Ta₂S₅ (C2/m, monoclinic) by MACE-MPA-0 (machine-learned potential) → V/N 31 Å3/atom
Ba₂ScAsO₆ (Fm3̄m, cubic) by PET-OMat-S (machine-learned potential) → softest optical mode frequency at q = 0 (negative if unstable) 129.1 1/cm, lattice thermal conductivity (κ_xx + κ_yy + κ_zz)/3 at room temperature 6.872 W/mK, Tr(κ_L)/3 at room temperature with zero isotopic mass variance 6.905 W/mK
ordered Mg₀.₅Hg₀.₅SnTe₂ (P2/m, monoclinic) by LDA → density of electronic states g(E) within roughly 0.2 eV on either side of the Fermi level 0.309 states/eV per atom
PtTe (R-3m), -1.2% uniaxial strain along [1-100] by r²SCAN+D3(BJ) → strain averaged over the two transverse directions 0.466 %
1T-tin disulfide, -1.6% biaxial strain in the (10-10) plane by rVV10 → strain energy per atom 3.194 meV per atom, half-trace of the in-plane stress tensor (compression negative) -1.407 GPa
Zn4SSe2Te (P4/mmm) by BEEF-vdW → heat of formation -0.4 eV atom⁻¹
ScCuO₂ (P4̄2₁m, tetragonal) by RS-DDH → calculated smallest direct gap 2.291 eV; vs experiment: ScCuO2 (3-layer polytype, R-3m): optical gap = 3.88 eV (powder, UV-vis absorption spectra)
YInSTe (R3m) by optPBE-vdW → average electron effective mass 1.41 m₀
ordered Cs₀.₂₅Rb₀.₇₅CaAs₀.₅Sb₀.₅ (I4mm, tetragonal) by PBEsol → one-third of the trace of the high-frequency dielectric tensor 6.210, n_∞ (orientational average) 2.492
AgAl₃ (Pmmm, orthorhombic) by r²SCAN → Debye temperature derived from elastic moduli 348.4 K
RhPt₂Zn₄ (I4/mmm, tetragonal) by PET-OMat-S (machine-learned potential) (remark: doubtful: it relaxed to a cell whose proportions differ from the given one's by over 8%) → stiffness matrix element C44 77.73 GPa, Poisson's ratio (Hill) 0.328, longitudinal sound speed in the polycrystalline material 4.312 km s⁻¹, aggregate shear-wave velocity V_S 2.183 km s⁻¹, Debye temperature derived from elastic moduli 290.5 K
Hf₃Nb₅Ru₄ (I4/mmm, tetragonal) by SevenNet-l3i5 (machine-learned potential) (remark: without LO-TO splitting) → highest phonon wavenumber at q = 0 (without LO–TO splitting) 166 1/cm
β-PbO2 (P42/mnm), -1.5% uniaxial strain along [100] by LDA (remark: doubtful: the cells may differ in a second way, such as a distortion that only some of them made, so their differences needn't come from the stated change) → V/N 14 Å3/atom; vs experiment: unstrained PbO2 (P42/mnm): volume = 13.88 Å³/atom (diffraction)
Zr2Ni2GeSi (P4mm), on the lattice of Nb2Ni2GeSi by r²SCAN → intrinsic resistivity at 300 K 28 μΩ-cm
TaWTiC₃ (R3, rhombohedral) by PBEsol → stiffness matrix element C33 743.2 GPa, stiffness matrix element C44 86.76 GPa, intraband plasma frequency ω_p (isotropic average) 4.454 eV, unscreened plasma energy in the basal plane 4.666 eV, Drude plasma frequency for light polarized along c 3.995 eV, direction-averaged resistivity scaling figure of merit (ρ_0λ) 7.726 10⁻¹⁶ Ω m²
DyNi₄Sn (Cmmm, orthorhombic) by PBEsol → magnetic moment per atom 0.8 Bohr magnetons per atom
ScPd₂Si₂ (I4/mmm, tetragonal) by HSE06 → heat of formation -0.9 eV atom⁻¹
BaSr₂Tl₃Sn₃H₃ (R3, rhombohedral) by MACE-MPA-0 (machine-learned potential) → softest optical mode frequency at q = 0 (negative if unstable) 36.01 1/cm
Ga₂AlPBi₂ (Imm2, orthorhombic) by PBEsol → density of electronic states g(E) within roughly 0.2 eV on either side of the Fermi level 0.064 states/eV per atom, VRH shear modulus G 25.95 GPa, polycrystalline Young's modulus (Hill) 66.81 GPa, Poisson's ratio (Hill) 0.287, longitudinal sound speed in the polycrystalline material 3.743 km s⁻¹, aggregate shear-wave velocity V_S 2.045 km s⁻¹
2H-molybdenum ditelluride (P6₃/mmc, hexagonal), +1% uniaxial strain along [11-20] by r²SCAN+rVV10 → softest optical mode frequency at q = 0 (negative if unstable) 23.31 1/cm
Sr₂GaNbO₆ (Fm3̄m, cubic) by r²SCAN → V/N 12 Å3/atom
lutetium tantalate (LuTaO₄) (P2/c, monoclinic), +2.4% uniaxial strain along [010], other dimensions held by PBEsol → softest optical mode frequency at q = 0 (negative if unstable) 75.62 1/cm
ordered AlAs₀.₂Sb₀.₈ (R3m, rhombohedral) by HSEsol → calculated electronic band gap 1.1 eV
CaCoCu2O4 (P4/mmm) by HSE06 (remark: doubtful: the cells may be in different spin or electronic states, so their differences needn't come from the stated change) → largest local spin magnetic moment μ_spin 2.635 μB